{"compound": "In4BNP4", "space_group": "R3m", "system": "-2.4% axial strain in the [0001] direction", "method": "r2SCAN", "remark": "doubtful: the gap is so narrow that the bands may be crossed or inverted", "calculated minimum direct energy gap [eV]": 0.031}
{"compound": "Al2Ga2PAs3", "space_group": "F-43m", "method": "SCAN0", "calculated minimum direct energy gap [eV]": 2.826}
{"compound": "hafnia (HfO2)", "space_group": "Fm-3m", "system": "lattice fixed to that of NpO2", "method": "HSEsol", "calculated minimum direct energy gap [eV]": 4.750, "experiment": "unstrained HfO2 (monoclinic, P21/c): smallest direct gap = 5.61 eV (powder, 300 K, diffuse reflectance)"}
{"compound": "InGaS3", "space_group": "P61", "system": "-3% axial strain in the [0001] direction", "method": "TASK", "calculated minimum direct energy gap [eV]": 3.611, "experiment": "unstrained InGaS3 (P61): band gap = 2.73 eV (imaging spectroscopic ellipsometry)"}
{"compound": "ordered Ge0.5Sn0.25Si0.25O2", "space_group": "Pmmm", "system": "+1% axial strain in the [001] direction", "method": "BLYP", "calculated minimum direct energy gap [eV]": 1.329}
{"compound": "InGaO3", "space_group": "Cmc21", "method": "HSE06+D3", "calculated minimum direct energy gap [eV]": 3.537, "experiment": "InGaO3 (β-Ga2O3 type, C2/m): band gap = 3.3 eV (approximate)"}
{"compound": "BeCdSnO4", "space_group": "I-4", "method": "evGW0@r²SCAN", "calculated minimum direct energy gap [eV]": 3.747}
{"compound": "CH7N7O4", "space_group": "Pc", "method": "HSE06+D3", "calculated minimum direct energy gap [eV]": 3.938}
{"compound": "HgZnSTe", "space_group": "R3m", "method": "B3PW91", "calculated minimum direct energy gap [eV]": 0.884}
{"compound": "silver(III) oxide (Ag2O3)", "space_group": "Fdd2", "system": "under biaxial strain of +1% in the (100) plane", "method": "GW (G0W0 from HSE06)", "calculated minimum direct energy gap [eV]": 1.978}
{"compound": "La2ScAlO6", "space_group": "C2/m", "method": "PBEsol0", "calculated minimum direct energy gap [eV]": 6.245}
{"compound": "RbK4AuAs2", "space_group": "R-3m", "method": "r²SCAN0", "calculated minimum direct energy gap [eV]": 2.530}
{"compound": "Cd4Zn4Se7Te", "space_group": "Pmm2", "system": "+4.5% shear strain between [001] and [100]", "method": "GW (G0W0 from HSE06)", "calculated minimum direct energy gap [eV]": 1.728}
{"compound": "Sn2PtS3Se3", "space_group": "P3m1", "system": "under biaxial strain of -0.8% in the (0001) plane", "method": "SCAN0", "calculated minimum direct energy gap [eV]": 2.804}
{"compound": "ZnSnGePAs", "space_group": "P1", "system": "under biaxial strain of -2% in the (001) plane", "method": "HSE06", "calculated minimum direct energy gap [eV]": 0.679}
{"compound": "LiBa4Bi3O12", "space_group": "Im-3m", "method": "DD-r²SCANH", "calculated minimum direct energy gap [eV]": 2.541, "median optical transition energy [eV]": 9.243}
{"compound": "C13H11Br2N2Sb", "space_group": "Cm", "system": "at 8 GPa", "method": "DD-RSH-CAM", "calculated minimum direct energy gap [eV]": 3.616}
{"compound": "Cd6TiO8", "space_group": "Fm-3m", "system": "at 2 GPa", "method": "GW (G0W0 from r²SCAN)", "calculated minimum direct energy gap [eV]": 1.349}
{"compound": "Bi2Ge2O7", "space_group": "Fd-3m", "method": "r²SCANh", "calculated minimum direct energy gap [eV]": 4.384}
{"compound": "ordered Hf0.5Ti0.5SnS4", "space_group": "C2/m", "system": "under biaxial strain of +1.2% in the (001) plane", "method": "r2SCAN", "calculated minimum direct energy gap [eV]": 0.428}
{"compound": "Ba2Sr2TiGeS8", "space_group": "Pm", "method": "ωB97X", "calculated minimum direct energy gap [eV]": 7.982}
{"compound": "MgHg4Zn3S8", "space_group": "P3m1", "method": "GW (G0W0 from r²SCAN)", "calculated minimum direct energy gap [eV]": 1.352}
{"compound": "C4Cl3CoO4Ge", "space_group": "R3", "method": "HSE06+D3(BJ)", "calculated minimum direct energy gap [eV]": 4.666}
{"compound": "BiIn2YTe6", "space_group": "Cm", "system": "lattice fixed to that of BiIn2SbTe6", "method": "HSE06+D3(BJ)", "calculated minimum direct energy gap [eV]": 1.103}